| formula | symmetry | case | theory | remark | result | lab value |
|---|---|---|---|---|---|---|
| sodium lithium actinium phosphide (NaLi₂AcP₂) | P3̄m1, trigonal | - | HSEsol | - | volume 19.7 Å³/atom | - |
| titanium zirconium vanadium germanide (Ti₂ZrVGe₂) | P4̄m2, tetragonal | -1.5% biaxial strain in the (001) plane, other dimensions held | PBEsol | without LO-TO splitting | highest zone-center phonon frequency 331 cm-1 | - |
| intermetallic Mg₃Rh₂CuIn₃ | P6̄2m, hexagonal | - | PET-OMat-S (machine-learned potential) | - | formation energy -0.29 eV/atom | - |
| MgCs₂I₂Cl₂ | I4/mmm, tetragonal | -1.5% uniaxial strain along [100] | SCAN+rVV10 | - | energy relative to the unstrained cell 0.646 meV/atom; uniaxial stress, positive in tension -0.356 GPa | - |
| ReO3-type WO₃ | - | +3.6% biaxial strain in the (111) plane, other dimensions held | HSE06 | - | mean distance to the nearest neighbour 1.937 Å; shortest distance from W to its first shell of neighbours 1.937 Å; longest distance from W to its first shell of neighbours 1.937 Å | - |
| MnAu2Ga | Fm-3m | - | HSE06 | - | lowest optical phonon at the zone centre (negative if imaginary) 73.88 cm⁻¹ | - |
| FeSi-type RuGe | - | +1% uniaxial strain along [110] | SevenNet-0 (machine-learned potential) | - | volume 14.7 Å³/atom | - |
| potassium cobalt oxide (KCoO₂) | P4/nmm, tetragonal | -1% biaxial strain in the (001) plane | PBEsol | not the ground state | net magnetic moment 1.00 μB/atom | - |
| Ca₄Sr₂TeSe₅ | C2, monoclinic | +2.25% shear strain between [100] and [010] | HSE06 | - | calculated smallest direct gap 3.375 eV; energy relative to the unstrained cell 1.352 meV/atom; shear stress 0.669 GPa | - |
| intermetallic Co₂AgSn₄ | R3̄m, rhombohedral | - | MACE-MPA-0 (machine-learned potential) | - | shear modulus (Hill average) 37.89 GPa; Young's modulus (Hill average) 98.84 GPa; elastic constant C11 131.3 GPa; elastic constant C12 56.70 GPa; elastic constant C13 57.72 GPa; elastic constant C33 152.3 GPa | - |
| Fe₂Sr₂OSe₂F₂ | I4/mmm, tetragonal | - | MACE-MPA-0 (machine-learned potential) | - | lowest optical phonon at the zone centre (negative if imaginary) 63.43 cm⁻¹ | - |
| In₄PAs₂Sb | P4̄m2, tetragonal | - | r2SCAN | without LO-TO splitting | highest zone-center phonon frequency 293 cm-1 | - |
| intermetallic W₂AlRh | Pmm2, orthorhombic | - | PET-OMat-S (machine-learned potential) | - | formation energy -0.07 eV/atom | - |
| V | Pm3̄n, cubic | - | r2SCAN | - | volume 13.5 Å³/atom | V (Im-3m): volume 13.78 Å³/atom (diffraction) |
| MgAu₂Sr₂O₂Se₂ | I4/mmm, tetragonal | - | AK13 | doubtful | mean electronic relative permittivity 6.773; long-wavelength refractive index (mean over directions) 2.603 | - |
| famatinite Cu3SbS4 | I-42m | +1% uniaxial strain along [100] | PBEsol | - | lowest optical phonon at the zone centre (negative if imaginary) 74.26 cm⁻¹ | - |